DFT results

Ba2WO5 in Pnma / G0W0 with spin-orbit coupling / calculated Eg 4.68 eV; vs lab value: band gap 3.9 eV (powder, UV-vis diffuse reflectance)
Gd2B4O9 in P-1 / DFT (r2SCAN) / bulk modulus B 159 GPa
GaSiO3 in I41/a, no. 88 / r2SCAN+rVV10 (remark: with most of the surface rearranged) / Wulff-averaged surface energy 0.91 J/m² / proportion of the equilibrium particle surface occupied by the dominant facet type 44 % / equilibrium morphology flatness 1 / elongation of the Wulff polyhedron 1.36
BiO2 (bismuth tetroxide) in C2/c, no. 15, (110)-oriented surface / band alignment in G0W0 (on r2SCAN's bands) / G₀W₀ ionisation potential (IP) 6.52 eV / depth of the G0W0 quasiparticle conduction band edge below the vacuum level 4.01 eV / G0W0 driving force for photocatalytic hydrogen evolution at pH 7 0.02 eV / E(O2/H2O) − E_VBM (G0W0, pH 7) 1.26 eV / limiting overpotential available for splitting neutral water at the most stable facet from one-shot GW 0.02 eV
(10-14)-oriented MgZnO2 surface in R-3m, no. 166 / r2SCAN+rVV10 / E_vac − E_VBM 5.34 eV
CrSb2 (chromium diantimonide) in C2/c, no. 15 / DFT (r2SCAN) / formation enthalpy 0.06 eV/atom
(100)-oriented W3I7 surface in P21/c, no. 14 / DFT (r2SCAN) / E_surf 0.04 J/m²
(302)-oriented pyrite-type magnesium ditelluride surface / r2SCAN+rVV10 / E_surf 0.55 J/m²